Experiment gives Cu (Fm-3m) a density of 8.9 g/cm³ (fcc, 298 K) and a = 3.608 Å (fcc, 293 K). With GGA-PBEsol, we obtain for copper a density of 9.306 g cm⁻³, an average nearest-neighbor distance of 2.522 Å, a lattice parameter a of 3.566 Å and an average Cu-site bond length (12 nearest neighbors) of 2.522 Å. Experiment gives unstrained GeTe (NaCl type, Fm-3m) a density of 5.97 g/cm³ (solid at the melting point). Calculations on cubic germanium telluride (Fm-3m) (biaxially strained by -1.5% in the (001) plane) with GGA-PBEsol yield a density of 6.662 g cm⁻³, an average nearest-neighbor distance of 2.909 Å, a minimum distance from Ge to its nearest neighbors of 2.909 Å, a d$_{max}$ from Ge to its first coordination shell of 2.952 Å and a strain perpendicular to the (001) plane of -0.109 %. Calculations on CaPb$_{2}$AsBi (P3m1) with GGA-PBEsol yield a density of 7.773 g cm⁻³, an average nearest-neighbor distance of 3.059 Å, a lattice parameter a of 5.082 Å, a c-axis length of 7.054 Å and an average distance from the Pb site to its first coordination shell of 3.240 Å. Calculations on Pb$_{4}$P$_{2}$S$_{5}$Te$_{2}$ (R-3m) with r2SCAN+rVV10 yield a density of 6.636 g cm⁻³, an average nearest-neighbor distance of 2.837 Å, a lattice parameter a of 4.014 Å, a c-axis length of 70.27 Å and an average P-site bond length (6 nearest neighbors) of 2.737 Å. With DFT-LDA, we obtain for Re$_{2}$MoO$_{9}$ (P4/mmm) a density of 6.400 g cm⁻³, an average nearest-neighbor distance of 1.869 Å, a lattice parameter a of 3.754 Å, a c-axis length of 11.27 Å and an average Re-site bond length (6 nearest neighbors) of 1.874 Å. With r2SCAN meta-GGA, we obtain for Tl3NSe3 (R3m) a density of 7.695 g cm⁻³, an average nearest-neighbor distance of 2.462 Å, a lattice parameter a of 9.731 Å, a c-axis length of 6.821 Å and an average N-site bond length (3 nearest neighbors) of 1.934 Å. With GGA-PBEsol, we obtain for Al6As5Sb (Cm) a density of 3.811 g cm⁻³, an average nearest-neighbor distance of 2.473 Å, a lattice parameter a of 21.11 Å, a lattice parameter b of 4.068 Å, a c-axis length of 6.679 Å and a cell angle beta (conventional cell) of 90.01 deg. With GGA-PBE, we obtain for KYTi$_{2}$O$_{6}$ (P4/mmm) a density of 4.492 g cm⁻³, an average nearest-neighbor distance of 2.096 Å, a lattice parameter a of 3.901 Å, a c-axis length of 7.768 Å and an average Ti-site bond length (6 nearest neighbors) of 1.958 Å. As measured, Cd2PbO4 (Pbam) has a = 5.671, b = 9.902 Å (on the paper's own axes). Calculations on Cd$_{2}$PbO$_{4}$ (Pbam) with r2SCAN meta-GGA yield a density of 8.694 g cm⁻³, an average nearest-neighbor distance of 2.210 Å, a lattice parameter a of 5.710 Å, a lattice parameter b of 9.983 Å, a c-axis length of 3.324 Å and an average Cd-site bond length (7 nearest neighbors) of 2.459 Å. With GGA-PBE, we obtain for Cr$_{2}$Cu$_{2}$C (P4/mmm) (remark: not the ground state; doubtful) a density of 6.723 g cm⁻³, an average nearest-neighbor distance of 2.117 Å, a lattice parameter a of 3.903 Å, a c-axis length of 3.942 Å and an average Cu-site bond length (2 nearest neighbors) of 1.951 Å. When unstrained InP (F-43m) is measured, the density is 4.79 g/cm³ (300 K). Calculations on indium phosphide (biaxially strained by -3% in the (001) plane) with GGA-PBE yield a density of 4.728 g cm⁻³, an average nearest-neighbor distance of 2.555 Å, a minimum distance from P to its nearest neighbors of 2.555 Å, a d$_{max}$ from P to its first coordination shell of 2.555 Å and a strain perpendicular to the (001) plane of 3.107 %. Calculations on Y6ScAlN8 (C2/m) with DFT-LDA yield a density of 5.762 g cm⁻³, an average nearest-neighbor distance of 2.322 Å, a lattice parameter a of 21.69 Å, a lattice parameter b of 3.317 Å, a c-axis length of 5.774 Å and a cell angle beta (conventional cell) of 95.42 deg. Experimentally, GdCo5 (P6/mmm) has a density of 8.828 g/cm³ (CaCu5 type, X-ray density) and a = 4.974, c = 3.974 Å (CaCu5 type, polycrystal, X-ray diffraction). With GGA-PBEsol, we obtain for GdCo5 (P6/mmm) a density of 9.482 g cm⁻³, an average nearest-neighbor distance of 2.466 Å, a lattice parameter a of 4.836 Å, a c-axis length of 3.908 Å and an average Gd-site bond length (18 nearest neighbors) of 3.003 Å. With PBE+D3(BJ), we obtain for SnTiS$_{2}$Se$_{2}$ (P3m1) a density of 5.076 g cm⁻³, an average nearest-neighbor distance of 2.575 Å, a lattice parameter a of 3.538 Å, a c-axis length of 11.73 Å and an average Ti-site bond length (6 nearest neighbors) of 2.536 Å. With GGA-PBEsol, we obtain for PbZr3O4F6 (Fm-3m) (+1.5% biaxial strain in the (001) plane) a density of 6.660 g cm⁻³, an average nearest-neighbor distance of 2.183 Å, a minimum distance from Pb to its nearest neighbors of 2.548 Å, a d$_{max}$ from Pb to its first coordination shell of 2.548 Å and a strain perpendicular to the (001) plane of -1.547 %. With GGA-PBEsol, we obtain for ordered In$_{0.75}$Ga$_{0.25}$N (P6$_{3}$mc) a density of 6.796 g cm⁻³, an average nearest-neighbor distance of 2.023 Å, a lattice parameter a of 6.892 Å, a c-axis length of 5.586 Å and a min. NN distance for Ga of 1.941 Å. Calculations on Ca$_{2}$TiRuO$_{6}$ (I4/m) with GGA-PBE yield a density of 4.657 g cm⁻³, an average nearest-neighbor distance of 2.058 Å, a lattice parameter a of 5.430 Å, a c-axis length of 7.861 Å and an average Ca-site bond length (12 nearest neighbors) of 2.750 Å. Calculations on CuCoS2 (P-6m2) with PBE+D3(BJ) yield a density of 4.910 g cm⁻³, an average nearest-neighbor distance of 2.153 Å, a lattice parameter a of 3.679 Å, a c-axis length of 16.15 Å and an average Co-site bond length (3 nearest neighbors) of 2.192 Å. With r2SCAN meta-GGA, we obtain for AuAlSe$_{2}$ (P-3m1) a density of 7.868 g cm⁻³, an average nearest-neighbor distance of 2.659 Å, a lattice parameter a of 3.711 Å, a c-axis length of 6.759 Å and an average Se-site bond length (6 nearest neighbors) of 2.735 Å. With GGA-PBEsol, we obtain for VCo$_{3}$Si$_{4}$ (R3) a density of 6.264 g cm⁻³, an average nearest-neighbor distance of 2.294 Å, a lattice parameter a of 6.301 Å, a c-axis length of 7.864 Å and an average V-site bond length (13 nearest neighbors) of 2.574 Å. Calculations on TaNbS$_{5}$ (Pm) with GGA-PBE yield a density of 4.162 g cm⁻³, an average nearest-neighbor distance of 2.391 Å, a lattice parameter a of 4.913 Å, a lattice parameter b of 4.764 Å, a c-axis length of 7.793 Å and a cell angle beta (conventional cell) of 108.3 deg. Measurements on YScO3 (perovskite, Pnma) find a density of 4.931 g/cm³ (from unit-cell volume). With GGA-PBE, we obtain for yttrium scandate (R32) a density of 4.544 g cm⁻³, an average nearest-neighbor distance of 2.162 Å, a lattice parameter a of 5.598 Å, a c-axis length of 14.69 Å and an average Sc-site bond length (6 nearest neighbors) of 2.164 Å. Calculations on Al$_{3}$Sb$_{2}$As (P3m1) with GGA-PBEsol yield a density of 4.072 g cm⁻³, an average nearest-neighbor distance of 2.564 Å, a lattice parameter a of 4.251 Å, a c-axis length of 10.41 Å and an average Sb-site bond length (4 nearest neighbors) of 2.640 Å. Calculations on LiPdGa$_{2}$ (Fm-3m) (biaxially strained by +0.8% in the (001) plane) with GGA-PBEsol yield a density of 7.392 g cm⁻³, an average nearest-neighbor distance of 2.642 Å, a minimum distance from Pd to its nearest neighbors of 2.642 Å, a d$_{max}$ from Pd to its first coordination shell of 2.642 Å and a strain perpendicular to the (001) plane of -1.171 %.